* orthorhombic NaLi2F3 (Immm), at a pressure of 6 GPa: SevenNet-l3i5 (machine-learned potential) atomic volume 9.2 Å^3/atom
* tetragonal YSc2In3N6 (I4mm): optB88-vdW calculated band gap 0.62 eV
* orthorhombic Hf2NiCu (Amm2), +1% biaxial (001) strain at constant perpendicular cell length: GGA-PBEsol mean density of states in a window of roughly ±0.2 eV centred on EF 0.979 states/eV per atom, average band velocity magnitude at EF 2.206 10⁵ m/s, strain-induced change in total energy 2.515 meV atom⁻¹
* hexagonal TiCoSi (P-62m), -3.6% biaxial (11-20) strain at constant perpendicular cell length: GGA-PBE mean density of states in a window of roughly ±0.2 eV centred on EF 0.764 states/eV per atom, average in-plane stress (tensile positive) -18.84 GPa
* monoclinic GeSi2N4 (Pm): HSE06@PBE calculated direct gap Eg,dir 5.387 eV
* cubic LaYAl2O6 (Fm-3m): GGA-PBEsol ΔEf -3.39 eV atom⁻¹
* ZrPtSSe3, nanosheet: GGA-PBE average electron effective mass 0.60 m₀
* SiSn (P63/mmc): HSE06@PBE calculated band gap 0.79 eV
* GaAlN2 (R3m), +6.75% shear strain between [11-20] and [1-100]: GW (G₀W₀@PBE) calculated band gap 3.77 eV
* tetragonal Sr2MnFeO6 (P4/mmm), under +2.25% shear between [110] and [001]: GGA-PBEsol net magnetization 0.66 μB/atom
* orthorhombic NbMo3S8 (Imm2), -0.8% axial strain in the [100] direction: PBE+D3(BJ) cell length a 3.164 angstrom, b 23.84 angstrom, cell length c 5.537 angstrom, ρ_calc 5.066 g cm⁻³, mean NN distance 2.405 angstrom, shortest Nb–neighbor distance in the first coordination shell 2.430 angstrom
* TiSn2S6, nanosheet, under an in-plane biaxial strain of +1.5%: TPSS electron affinity (EA) 5.90 eV
* rhombohedral ErTaC2 (R-3m): SevenNet-0 (machine-learned potential) atomic volume 13.1 Å^3/atom
* trigonal Ru2Pd5Ge2Si2 (P3m1), with the lattice vectors of Ru2Ni5Ge2Si2: GGA-PBEsol mean density of states in a window of roughly ±0.4 eV centred on EF 0.381 states/eV per atom
* trigonal ordered MoS0.25Se1.75 (P3m1), (0001)-plane biaxial strain: +1%: PET-MAD-S 1.6+D3(BJ) (machine-learned potential) strain-induced change in total energy 2.400 meV atom⁻¹, average in-plane stress (tensile positive) 1.846 GPa
* rhombohedral Co3PtSi4 (R3), at a pressure of 4 GPa: DFT-LDA mean density of states in a window of roughly ±0.2 eV centred on EF 0.418 states/eV per atom
* MgTe3 (P-421m): GGA-PBEsol ΔEf -0.23 eV atom⁻¹
* ZrGeSiO6 (P2): GGA-PBE ρ_calc 2.839 g cm⁻³, mean NN distance 1.717 angstrom, cell length a 5.379 angstrom, b 6.178 angstrom, cell length c 5.696 angstrom, cell angle beta (conventional cell) 117.2 deg
* rutile GeO2 (P42/mnm), (001)-plane biaxial strain: +3%: GGA-PBE atomic volume 10.2 Å^3/atom [measured: unstrained GeO2 (P42/mnm): volume = 9.23 Å³/atom (diffraction)]
* Ni3Ga (Pm-3m): r²SCAN mean density of states in a window of roughly ±0.2 eV centred on EF 0.597 states/eV per atom, average band velocity magnitude at EF 3.074 10⁵ m/s, degree of spin polarisation around EF -61.56 %, maximum site-projected spin moment 0.349 μB
* tetragonal HgBi2TiO6 (P4mm): PBE+D3(BJ) directional harmonic mean hole mass ⟨1/mh*⟩⁻¹ 1.043 m₀
* rock-salt HfN (Fm-3m): AM05 mean density of states in a window of roughly ±0.2 eV centred on EF 0.301 states/eV per atom, average band velocity magnitude at EF 10.98 10⁵ m/s
* orthorhombic Ca4FeVO8 (Cmmm): PBE+U ΔEf -2.84 eV atom⁻¹
* rosiaite-type PbSb2O6, (10-10)-plane biaxial strain: +1.6%: r²SCAN directional harmonic mean hole mass ⟨1/mh*⟩⁻¹ 0.686 m₀, strain-induced change in total energy 3.844 meV atom⁻¹, average in-plane stress (tensile positive) 2.584 GPa
* Sc2Se2Te, sheet: revPBE calculated direct gap Eg,dir 1.115 eV
* TiSn2S3Se3 (P3m1), -0.75% biaxial strain in the (0001) plane: PBE+D3(BJ) atomic volume 22.4 Å^3/atom
* ScPb2NbO6 (Amm2), -1.5% biaxial strain in the (001) plane, other dimensions held: WC directional harmonic mean hole mass ⟨1/mh*⟩⁻¹ 0.552 m₀
* orthorhombic LaSb2 (Cmcm): GGA-PBEsol cell length a 4.472 angstrom, b 17.21 angstrom, cell length c 4.424 angstrom, ρ_calc 7.460 g cm⁻³, mean NN distance 3.159 angstrom, shortest La–neighbor distance in the first coordination shell 3.223 angstrom
* tetragonal SrZnO2 (P4/mmm): GGA-PBEsol ΔEf -1.82 eV atom⁻¹
* MgCdTe2 (P3m1), +3% uniaxial strain along [11-20]: DFT-LDA atomic volume 33.1 Å^3/atom
* rhombohedral CuAlO2 (R3m): r²SCAN (remark: doubtful: it includes the strain energy of another functional's geometry) ΔEf -1.81 eV atom⁻¹
* CuO (Fm-3m): GGA-PBE mean density of states in a window of roughly ±0.2 eV centred on EF 0.766 states/eV per atom, average band velocity magnitude at EF 4.485 10⁵ m/s